PBEsol gives Zr<sub>2</sub>TaNbO<sub>8</sub>F<sub>2</sub> (P2, #3) a shear modulus (VRH average) of 68.38 GPa, a Young's modulus (Voigt–Reuss–Hill average) of 179.2 GPa, a highest Γ-point phonon frequency of the simulation cell of 893.1 cm^-1, an energy relative to the composition-weighted average of ZrNbO<sub>4</sub>F and ZrTaO<sub>4</sub>F in their P2221 forms of 0.336 meV atom⁻¹, a ν (Hill average) of 0.311 and a polycrystalline longitudinal elastic wave velocity v<sub>l</sub> of 6.663 km/s. LDA predicts that TaCuAl<sub>2</sub> (P4/mmm, #123) (using the TaCuGa<sub>2</sub> cell parameters) has a theoretical electronic band gap of 0.00 eV. LDA gives ordered Ge<sub>0.25</sub>Si<sub>0.75</sub> (P2/m, #10) (remark: without LO-TO splitting) a top zone-centre optical mode of 500 cm^-1. In the lab, Ge0.25Si0.75 (diamond-type random alloy, Fd-3m) shows a highest zone-centre phonon of 502 cm⁻¹ (film, 300 K, Raman scattering). HSE03 gives Sc2SiGeO7 (Cm) (remark: doubtful: it includes the strain energy of another functional's geometry) an energy relative to the composition-weighted average of Sc<sub>2</sub>Si<sub>2</sub>O<sub>7</sub> and Sc<sub>2</sub>Ge<sub>2</sub>O<sub>7</sub> in their C2/m forms of 4.828 meV atom⁻¹. optB88-vdW gives rhombohedral graphite (C) ([1-100], [11-20] shear strain component = +1.12%) a theoretical electronic band gap of 0.00 eV. When unstrained C (diamond, Fd-3m) is measured, the band gap is 5.4 eV (300 K). PBEsol gives Sr<sub>8</sub>RuIr<sub>3</sub> (Pm-3m, #221) a V/N of 30.2 Å³/atom. AM05+SOC gives TiPtCu<sub>2</sub> (P4/mmm, #123) a near-Fermi-level density of states (DOS, window half-width ≈ 0.2 eV) of 1.309 states/eV per atom. r2SCAN+D4 gives cubic LaH<sub>2</sub> (+1% biaxial strain parallel to (110)) a near-Fermi-level density of states (DOS, window half-width ≈ 0.2 eV) of 0.305 states/eV per atom, an average v<sub>F</sub> of 5.329 10⁵ m/s, a ħω_p (directional average) of 3.975 eV, a ρ<sub>0λ</sub> averaged over transport directions of 17.32 10⁻¹⁶ Ω m², a total energy per atom referenced to zero strain of 1.319 meV atom⁻¹ and an average of the two in-plane principal stresses (tension taken as positive) of 1.387 GPa. Measurements on LaH2 (Fm-3m) find a plasma energy of 3.88 eV (film, ellipsometry). r2SCAN gives HgPb<sub>2</sub>I<sub>4</sub> (C2/m, #12) a V/N of 51.5 Å³/atom. HSE06 gives InGa<sub>2</sub>AlP<sub>4</sub> (P-42m, #111) a lowest zone-centre optic mode frequency (negative when imaginary) of 86.97 cm^-1. PBEsol predicts that La<sub>2</sub>YGa (P4/mmm, #123) has a theoretical electronic band gap of 0.00 eV. PBEsol+D3(BJ) gives ordered Cd<sub>0.5</sub>Zn<sub>0.5</sub>Te (R3m, #160) a ΔE<sub>f</sub> of -0.28 eV atom⁻¹. r2SCAN gives MnPt<sub>5</sub> (Cmmm, #65) a lowest zone-centre optic mode frequency (negative when imaginary) of 93.27 cm^-1. HSE06 gives Mg<sub>2</sub>Pb<sub>3</sub>S<sub>3</sub>Se<sub>2</sub> (R-3m, #166) an average electron effective mass of 0.29 m0. BLYP predicts that LiGaSTe (Cc, #9) has a ΔE<sub>f</sub> of -0.88 eV atom⁻¹. r2SCAN gives Sr<sub>2</sub>PbS<sub>3</sub> (P-3m1, #164) (remark: doubtful) a lattice thermal conductivity at room temperature, averaged over x, y and z of 1.836 W/(m·K), a c-axis lattice thermal conductivity at room temperature of 1.521 W/(m·K) and an isotopically pure lattice thermal conductivity κ<sub>pure</sub> at room temperature, averaged over x, y and z of 1.840 W/(m·K). SG4 gives Ba<sub>2</sub>CN<sub>2</sub>Cl<sub>2</sub> (C2/m, #12) (remark: doubtful) a directional harmonic mean hole mass ⟨1/m<sub>h</sub>*⟩⁻¹ of 5.249 m0. PET-OMat-S (machine-learned potential) predicts that TaCu<sub>2</sub> (Fmmm, #69) has a ΔE<sub>f</sub> of 0.10 eV atom⁻¹. PBEsol predicts that In<sub>3</sub>Ga<sub>3</sub>PAs<sub>5</sub> (Pmm2, #25) has a Debye characteristic temperature from elastic data of 285.9 K. PET-OMAD-S (machine-learned potential) gives BeTlAlSe<sub>4</sub> (I-4, #82) a bulk elastic modulus of 42 GPa. rev-vdW-DF2 gives rocksalt ZrC (uniaxial [111] strain of -1%) (remark: without LO-TO splitting) a top zone-centre optical mode of 435 cm^-1. Experiment gives unstrained ZrC (Fm-3m) a zone-centre TO phonon of 13 THz (zone-centre optical mode, TO and LO not distinguished). LDA gives Mg<sub>2</sub>LaAg (F-43m, #216) a near-Fermi-level density of states (DOS, window half-width ≈ 0.2 eV) of 0.457 states/eV per atom, an average v<sub>F</sub> of 3.584 10⁵ m/s, a shear modulus (VRH average) of 22.13 GPa, a Young's modulus (Voigt–Reuss–Hill average) of 58.72 GPa, a c<sub>11</sub> of 77.96 GPa and a c<sub>12</sub> of 45.67 GPa. PBEsol gives Sr<sub>2</sub>AuO<sub>2</sub>Br (R-3m, #166) a V/N of 22.6 Å³/atom. HSE06 gives Li<sub>2</sub>AuSi (F-43m, #216) a near-Fermi-level density of states (DOS, window half-width ≈ 0.2 eV) of 0.219 states/eV per atom and an average v<sub>F</sub> of 11.31 10⁵ m/s. r2SCAN predicts that Nb<sub>4</sub>ZnGeC<sub>2</sub> (P-6m2, #187) has a ΔE<sub>f</sub> of -0.53 eV atom⁻¹. PBEsol gives Ag2AlBTe2Se2 (C2) an average electron effective mass of 0.13 m0. LDA gives SrAl<sub>2</sub>C<sub>2</sub> (P-3m1, #164) a ΔE<sub>f</sub> of -0.16 eV atom⁻¹. HSE06 gives MgCd2S3 (P-3m1) a theoretical electronic band gap of 1.92 eV. MACE-MPA-0 (machine-learned potential) predicts that YCuMnGe2 (I-4m2) (+1.5% uniaxial strain along [110], other dimensions held) (remark: without LO-TO splitting) has a top zone-centre optical mode of 219 cm^-1. PBEsol gives LiAgS (F-43m, #216) a ΔE<sub>f</sub> of -0.69 eV atom⁻¹. HSE06 predicts that WNbC<sub>2</sub> (P31m, #157) has a V/N of 11.5 Å³/atom. HISS gives ZnCdGe<sub>2</sub>P<sub>3</sub>As (P1, #1) a theoretical direct band gap of 1.986 eV.